Simulation summary

HSE06@PBE run on wurtzite AlN (P63mc) finished: computed Eg (direct) = 5.388 eV [experimental value: band gap = 6.0 eV (direct)]
HSE06 run on Mo4SSe5Te2 (Pm) finished: computed Eg (direct) = 1.456 eV
PBE+D3 run on As4P3Cl3 (Pc), +0.75% biaxial strain in the (001) plane finished: computed Eg (direct) = 0.689 eV
PBEsol+D3 run on calcite CaCO3 (R-3c) finished: computed Eg (direct) = 5.127 eV
PBEsol run on ZnAlGaSe4 (I-4) finished: computed Eg (direct) = 1.893 eV
PBEsol run on ordered CdS0.5Se0.5 (P63mc) finished: computed Eg (direct) = 0.522 eV
HSE06@PBE run on Ga2AlPAs2 (P3m1), +0.5% biaxial strain in the (0001) plane finished: computed Eg (direct) = 1.485 eV
r2SCAN+rVV10 run on WGeO4 (P2/c) finished: computed Eg (direct) = 2.163 eV
GW (G0W0@PBE) run on In4GaAlN6 (Cm) finished: computed Eg (direct) = 1.165 eV
HSE06@PBE run on zinc-blende GeC (F-43m), -0.75% biaxial strain in the (110) plane finished: computed Eg (direct) = 4.675 eV
PBEsol0 run on ScAl2BiO6 (R3) finished: computed Eg (direct) = 4.791 eV
r2SCAN+D3(BJ) run on SiSe2 (P-3m1) finished: computed Eg (direct) = 1.476 eV
vdW-DF-cx run on FeSi-type RuSi (P213), +3% uniaxial strain along [111] finished: computed Eg (direct) = 0.249 eV [experimental value: unstrained RuSi (P213): band gap = 0.26 eV (electrical transport)]
HSE06@PBE run on KBiF4 (R-3m) finished: computed Eg (direct) = 6.160 eV
PBE+D3(BJ) run on Ga2CS (P3m1) finished: computed Eg (direct) = 1.324 eV
PBE0 run on LuIn2GaO6 (R3) finished: computed Eg (direct) = 4.264 eV
PBE0 run on wurtzite BAs (P63mc) finished: computed Eg (direct) = 3.756 eV [experimental value: BAs (zinc blende, F-43m): smallest direct gap = 4.12 eV (300 K, spectroscopic ellipsometry)]
PBE0@PBE run on Al5BN6 (R3), -0.5% biaxial strain in the (0001) plane finished: computed Eg (direct) = 6.536 eV
vdW-DF-cx run on AlB7N8 (Imm2), at 3 GPa finished: computed Eg (direct) = 2.523 eV
HSE06 run on Sn4ZnS5 (I4/mmm) finished: computed Eg (direct) = 1.148 eV
PBEsol run on Sc2InN3 (C2/m), +3% shear strain between [010] and [100] finished: computed Eg (direct) = 0.697 eV
B3LYP run on Rb2AuCuO2 (C2/m), on the lattice of Cs2AuCuO2 finished: computed Eg (direct) = 2.534 eV
PBE run on ordered CdSe0.5Te0.5 (P3m1) (remark: doubtful: the gap is so narrow that the bands may be crossed or inverted) finished: computed Eg (direct) = 0.142 eV
vdW-DF-C09 run on MgZn2O3 (I-4m2), -2.4% biaxial strain in the (001) plane finished: computed Eg (direct) = 1.500 eV [experimental value: MgZn2O3 (alloy, P63mc): band gap = 3.99 eV (film, optical transmission)]